First-principles data

Experimentally, unstrained ZnGeP2 (I-42d) has a volume of 20.05 Å³/atom (diffraction). DFT-HSE06 gives chalcopyrite ZnGeP2 in I-42d ((110) in-plane biaxial strain of +0.5%) a volume of 20.3 Å³ per atom. DFT-PBEsol gives tetragonal MgCdPt2In2 in P-4m2 a volume of 21.1 Å³ per atom. DFT-r2SCAN predicts that Ca3GaO in Pm-3m (-1.6% biaxial strain in the (001) plane) (remark: doubtful: the k-mesh, or the interpolation on it, may be too coarse) has a volume of 21.4 Å³ per atom. DFT-PBEsol predicts that YZrNb2Ge2 in P4mm has a volume of 19.3 Å³ per atom. DFT-PBEsol predicts that HfWSi2C4 in P3m1 has a volume of 12.1 Å³ per atom. r²SCAN+SOC predicts that trigonal ordered AlP0.5As0.5 in P3m1 has a volume of 21.7 Å³ per atom. DFT-PBEsol gives tetragonal Y2AgAu3In2 in P-4m2 a volume of 20.4 Å³ per atom. SevenNet-l3i5 (machine-learned potential) gives CrAu2 in P63/mmc (remark: not the ground state; doubtful: it relaxed to a cell whose proportions differ from the given one's by over 8%) a volume of 16.1 Å³ per atom. DFT-PBEsol predicts that trigonal SnCdZnO3 in P-3m1 has a volume of 12.7 Å³ per atom. DFT-PBEsol gives PoGa2S4 in I4/m a volume of 23.5 Å³ per atom. DFT-HSE06 predicts that tetragonal Ra2TeF2 in I4/mmm has a volume of 29.2 Å³ per atom. DFT-PBEsol predicts that tetragonal MgTaCo2 in P4/mmm has a volume of 13.8 Å³ per atom. PET-OMat-S (machine-learned potential) gives InGaAl2Sb4 in I-4 a volume of 31.7 Å³ per atom. DFT-r2SCAN gives SnPbSi2 in R3m a volume of 28.4 Å³ per atom. DFT-HSE06 gives tetragonal VTaSi in P4/nmm a volume of 15.4 Å³ per atom. DFT-HSE06 predicts that tetragonal SrCa2Au3 in P4/mmm has a volume of 25.6 Å³ per atom. DFT-HSE06 gives In4Sb3Se in Pmm2 a volume of 27.5 Å³ per atom. Hartree-Fock+SOC predicts that tetragonal ordered Mg0.5Hg0.5Te in P-4m2 has a volume of 36.6 Å³ per atom. DFT-r2SCAN gives Al4PAs2Sb in R3m (at 3 GPa) a volume of 22.9 Å³ per atom. PET-OMat-S (machine-learned potential) predicts that BaSrAg2PAs in Imm2 has a volume of 26.2 Å³ per atom. DFT-HSE06 gives orthorhombic Ir2PdZn3 in Cmmm a volume of 13.7 Å³ per atom. DFT-r2SCAN predicts that tetragonal MgAg2SnSe4 in I-42m ((100) in-plane biaxial strain of +1%) has a volume of 27.5 Å³ per atom. DFT (LDA) gives monoclinic Sc2Se3 in P21/m a volume of 22.8 Å³ per atom. rVV10 gives hexagonal NbSnS2Se2 in P-6m2 (at 1.5 GPa) a volume of 22.1 Å³ per atom.